crystal	space group	system	method	remark	result	measured
Ti2GaC MAX phase(10-10) surface	-	-	r2SCAN	-	WF 3.96 eV	-
tetragonal K2Li4SrGe8Si16P24	P4/m	-	r2SCAN	-	magnetic moment 0.00 μ_B/atom	-
orthorhombic CsTa3TeSe2S3	Amm2	-	r2SCAN	-	heat of formation -1.15 eV atom⁻¹	-
Mo4GaAlB4	P2/c	-	r2SCAN	-	calculated bandgap energy 0.00 eV	-
tetragonal CsB3H	I4/mmm	-	PBEsol	-	mean atomic volume 14.9 Å^3/atom	-
LiScSiO4	Pnma	-	r2SCAN	-	density 3.20 g/cm3; E_compound − E_competing phases -14 meV per atom; cohesive energy E_c 6.32 eV atom⁻¹	-
triclinic EuAg7Cd4InSn3Te12S4	P1	-	r2SCANh	-	mean atomic volume 31.8 Å^3/atom	-
triclinic HfTi14Sn4TcO40	P-1	-	HSE06	-	calculated bandgap energy 2.89 eV	-
rhombohedral (CO2)(TeF6)	R-3	(12-32) face	r2SCAN+rVV10	-	surface energy per unit area 0.10 J m⁻²	-
trigonal Li6Bi7Te14(0001) surface	P-3m1	-	r2SCAN+rVV10	-	WF 5.65 eV	-
orthorhombic strontium orthosilicate (Sr2SiO4)	Pnma	-	r2SCAN	-	heat of formation -3.24 eV atom⁻¹	formation enthalpy = -2305 kJ/mol (orthorhombic, 298 K)
triclinic La3Bi5O12	P1	-	r2SCAN+U	-	density 7.50 g/cm3; E_compound − E_competing phases 30 meV per atom	-
hexagonal YGa2(11-22) surface	P6/mmm	-	r2SCAN	-	WF 4.02 eV	-
Mg3Ti4ReN8	R-3m	-	r2SCAN	-	largest atom-resolved magnetic moment 0.55 Bohr magnetons; magnetic polarization J 0.06 T; absolute spin polarisation at the Fermi level 19 %; FM stabilisation energy against the most favourable competing order 4 meV per magnetic atom	-
tetragonal Mn2FeRh4Sb(101) surface	I41/amd	-	r2SCAN	-	WF 4.32 eV	-
tetragonal Nb4SeS	P4mm	-	r2SCAN	-	shear modulus G 45 GPa; modulus of elasticity 110 GPa	-
Y2Be2MnSi2O10	P21/c	interstitial H	r2SCAN+U	-	H binding energy (one added atom) -2.15 eV; effective volume of one added hydrogen atom 4.2 Å3; change in total cell magnetisation on addition of one hydrogen atom 1 Bohr magnetons	-
tetragonal ThAl4C4	P4/n	-	r2SCAN	-	E_compound − E_competing phases -28 meV per atom	-
tetragonal MgHg2Cd2Te5	I-4m2	-	r2SCAN+rVV10	-	shear modulus G 13 GPa; modulus of elasticity 36 GPa	-
kappa-Ga2O3	Pna21	-	HSE06	-	mean atomic volume 10.2 Å^3/atom	Ga2O3 (C2/m): volume = 10.44 Å³/atom (273 K, diffraction)
orthorhombic Ti4BeGe5Sb2	Amm2	-	r2SCAN	-	shear modulus G 83 GPa; modulus of elasticity 201 GPa	-
Ag24BeSi7O32	R3	-	r2SCAN	the magnetic order is undecided	magnetic moment 0.14 μ_B/atom	-
monoclinic Cr2ZrTe4	C2/m	-	r2SCAN+rVV10	-	largest atom-resolved magnetic moment 3.52 Bohr magnetons; magnetic polarization J 0.49 T; absolute spin polarisation at the Fermi level 67 %; FM stabilisation energy against the most favourable competing order 34 meV per magnetic atom	-
Ta6NiRh	Pm-3	-	r2SCAN	-	magnetic moment 0.00 μ_B/atom	-